Q: What does r²SCAN give for Cr3C2 (R-3c)?
A: The mean atomic volume is 9.3 Å^3/atom.
Experiment gives Cr3C2 (Pnma) a volume of 9.02 Å³/atom (diffraction).

Q: What does rVV10 give for Zn3Pt (Pm-3m)?
A: The average DOS within approximately ±0.4 eV of the Fermi level is 0.297 states/eV per atom.

Task: estimate the HISS result for ZnBa3N2O (P4/mmm).
Answer: theoretical largest energy gap near the Fermi level 1.607 eV and theoretical HOMO-LUMO gap 1.607 eV

Q: What does MS1 give for W replacing Sc (W_{Sc}) in AlPd5Sc2 (Pbam) (1-in-8 replacement) (remark: doubtful: it includes the strain energy of another functional's geometry)?
A: The energy of substitution is 4.41 eV.

Task: estimate the PET-OMat-S (machine-learned potential) result for TiHf2SiGe (Pmc21).
Answer: ΔH_f -0.74 eV per atom

Task: estimate the MACE-MPA-0 (machine-learned potential) result for Sb replacing Sn (Sb_{Sn}) in BiSnAu (P3m1) (1-in-9 replacement).
Answer: energy of substitution 0.04 eV

Q: What does GGA-PBEsol give for a neutral I-on-Ge antisite (I_{Ge}) in RbGeBr2I (P21/m) (supercell size: 30 atoms, reference: pure elements)?
A: The defect formation enthalpy ΔH_f is 1.46 eV.

Q: What does GGA-PBEsol give for Ni replacing Ag (Ni_{Ag}) in L12 InAg3 (1-in-24 replacement)?
A: The energy of substitution is 0.38 eV.

Q: What does PET-OMAD-S (machine-learned potential) give for Ta4AlGe (I422) (remark: without LO-TO splitting)?
A: The ω_max(Γ) is 416 1/cm.

Task: estimate the DFT-LDA result for S replacing Se (S_{Se}) (site 4 of 4) in ordered W0.75Mo0.25Se2 (P-6m2) (1-in-24 replacement) (remark: doubtful: it includes the strain energy of another functional's geometry).
Answer: energy of substitution -0.81 eV

Task: estimate the r2SCAN+D3(BJ)-ATM result for Cs2TeI4 (I4/mmm).
Answer: ΔH_f -1.29 eV per atom

Q: What does GGA-PBEsol give for La6AuGa (C2/m)?
A: The average DOS within approximately ±0.4 eV of the Fermi level is 1.215 states/eV per atom.